Simulation summary

rock salt rubidium chloride [Fm-3m] by SevenNet-0 (machine-learned potential) -> longitudinal speed of sound in a polycrystal 2.880 km/s, transverse speed of sound in a polycrystal 1.645 km/s, elastic Debye temperature 162.2 K [observed: longitudinal speed of sound = 3.07 km/s (298 K), transverse speed of sound = 1.658 km/s (isotropic speed), Debye temperature = 165 K (calorimetric, low-temperature limit)]
B8N7P [Cm], +1.6% uniaxial strain along [100] by PBE -> volume 6.7 Å³ per atom
GaAl2N3 [Cmc21], -0.8% biaxial strain in the (001) plane by PBEsol (remark: without LO-TO splitting) -> highest zone-center phonon frequency 797 cm⁻¹
In2AsSb [P-4m2] by PET-OMat-S (machine-learned potential) -> volume 33.0 Å³ per atom
VFe [Cmmm] by PBEsol -> volume 11.6 Å³ per atom [observed: VFe (Pm-3m): volume = 12.32 Å³/atom (diffraction)]
SnGe2Si3N8 [Pm] by optB88-vdW -> mean electron effective mass 0.36 electron masses
HfZrSe3O3 [Pm] by PBE+D3(BJ) -> mean distance from the O site to its first shell of neighbours 2.018 Å
Ba2LaCu3O7 [Pmmm], -2% biaxial strain in the (001) plane by PET-MAD-S 1.6 (machine-learned potential) -> volume 13.4 Å³ per atom
ZnCo [Pm-3m] by PBEsol -> density 9.074 g/cm³, mean distance to the nearest neighbour 2.454 Å, lattice constant a 2.833 Å, mean distance from the Co site to its 8 nearest neighbours 2.454 Å
In2Te3, sheet by HSE06 -> electron affinity 3.88 eV
trigonal tellurium [P3_121], +1.5% biaxial strain in the (0001) plane, other dimensions held by PBEsol+D3 -> energy relative to the unstrained cell 3.598 meV/atom, mean in-plane stress, positive in tension 1.178 GPa
PdBrI [R3m] by rev-vdW-DF2 -> density of states within about 0.4 eV of the Fermi level 1.187 states/eV per atom